Calculated properties

ZnC8N6 (space group Pmna); r2SCAN+rVV10; volume: 14 Å^3/atom
rhombohedral Zr3Nb6Ge2C7 (space group R-3m); GGA-PBEsol; direction-averaged CLTE (PBEsol, full QHA, T = 300 K): 6.6 10⁻⁶/K
trigonal LaYO2Se (space group P3m1); r2SCAN meta-GGA; high-frequency dielectric constant: 5.15; lowest zone-centre optical mode frequency: 117 cm-1; maximum zone-center phonon frequency with LO-TO splitting: 553 cm-1
orthorhombic CaPdSn (space group Pnma); r2SCAN, for the best-conducting or the mean polarisation (remark: above a zero of ε1 at 2.07 eV that is too damped to count); Epl of the lowest plasmon mode (best-conducting or average polarization): 12.66 eV
Pb(NO3)F (space group Amm2), wavelength: 1064; at 1064 nm, r2SCAN carried to HSE06's gap by Miller's rule; d_eff (1064 nm, best phase-matching direction): 7.75 pm/V; squared phase-matched non-linear coefficient over refractive index cubed at 1064 nm: 9.87 pm²/V²; powder SHG coefficient at 1064 nm: 6.10 pm/V; maximum second-order NLO coefficient d with the second harmonic co-polarized with the 1064 nm pump: 9.85 pm/V
monoclinic K2PuCl6 (space group C2/m); r2SCAN+rVV10; volume: 29 Å^3/atom [observed: volume 31.14 Å³/atom (diffraction)]
orthorhombic Ta3Ir3ZnSb2 (space group Imm2); a learned potential, on a structure that the potential relaxed and DFT didn't; MLIP-relaxed volume (no DFT relaxation): 18.98 Å^3/atom; formation energy from a machine-learning potential on its own relaxed structure without DFT relaxation: -0.466 eV atom⁻¹; MLP-predicted formation energy with respect to competing phases for a structure relaxed by the MLP only, without DFT: 33 meV per atom
KCo2As2 (space group I4/mmm); isotropic Eliashberg theory in PBEsol; superconducting Tc within the isotropic approximation to Eliashberg theory: 0.0 K
tetragonal NaBiCr2O8 (space group I-4m2); r2SCAN meta-GGA; density: 4.66 g cm⁻³; energy above the convex hull of competing phases: -45 meV per atom; energy of cohesion: 4.57 eV atom⁻¹
monoclinic NaHCl2 (space group C2/m); r2SCAN meta-GGA; high-frequency dielectric constant ε∞ (r2SCAN): 2.46
orthorhombic MgHF (space group Cmmm); HSE06 hybrid DFT (remark: without LO-TO splitting); highest optical phonon frequency at Γ: 1449 cm-1
LaPtGa3 (space group I4mm); r2SCAN meta-GGA; E_form: -0.9 eV atom⁻¹
ilmenite CdSnO3 (space group R-3); a calculation of effective masses (r2SCAN on HSE06's structure, without spin-orbit coupling); avg. mh*: 3.89 mₑ; conduction-band density of states effective mass: 0.21 mₑ; smallest principal value of the conduction-band effective mass tensor: 0.21 mₑ; largest principal value of the conduction-band effective mass tensor: 0.22 mₑ; splitting between the lowest and next conduction bands at the conduction band minimum: 4.55 eV; density of states effective mass of holes mdh: 15.54 mₑ
orthorhombic CuAl2Ge2As5 (space group Imm2); r2SCAN meta-GGA; density: 4.73 g cm⁻³; energy above the convex hull of competing phases: 28 meV per atom; energy of cohesion: 3.58 eV atom⁻¹; total DOS at the Fermi energy: 0.06 per eV per atom
monoclinic Tl2LaI5 (space group P2_1/m); r2SCAN+rVV10 (remark: or more); largest principal value of the conduction-band effective mass tensor: 50 mₑ; highest hole effective mass in any crystal direction: 50 mₑ
cubic SrTl3 (space group Pm-3m), wavelength: 633, thickness: 10; PBE, for the best-conducting or the mean polarisation; Epl of the lowest plasmon mode (best-conducting or average polarization): 9.37 eV
tetragonal LaCuAl3 (space group I4mm); r2SCAN meta-GGA; density: 4.80 g cm⁻³; energy above the convex hull of competing phases: -31 meV per atom; energy of cohesion: 4.23 eV atom⁻¹; total DOS at the Fermi energy: 0.27 per eV per atom
orthorhombic borazane (space group Pmn2_1); PBE0; DFT-PBE0 energy gap Eg: 8.18 eV
MnP-type iridium monosilicide; r2SCAN meta-GGA; density: 12.94 g cm⁻³; total DOS at the Fermi energy: 0.36 per eV per atom [observed: density 13.067 g/cm³ (MnP type, X-ray density)]
tetragonal Co4BeGaSi2 (space group P4/mmm); r2SCAN meta-GGA; maximum local moment m_max: 0.71 μB; saturation magnetization: 0.00 T; unsigned degree of spin polarisation at EF: 0.0 %; ferromagnetic stabilization energy relative to the lowest competing magnetic order: -4.3 meV per magnetic atom
trigonal Zn2AlPS2 (space group P3m1); r2SCAN+rVV10; E_form: -0.9 eV atom⁻¹
trigonal Y2IrI2 (space group P-3m1); r2SCAN+rVV10; E_form: -1.2 eV atom⁻¹
hexagonal BaNi2Sn (space group P6_3/mmc); r2SCAN meta-GGA; net magnetization: 0.0 Bohr magnetons per atom
Bi3InS6 (space group R3m); r2SCAN+rVV10; E_form: -0.5 eV atom⁻¹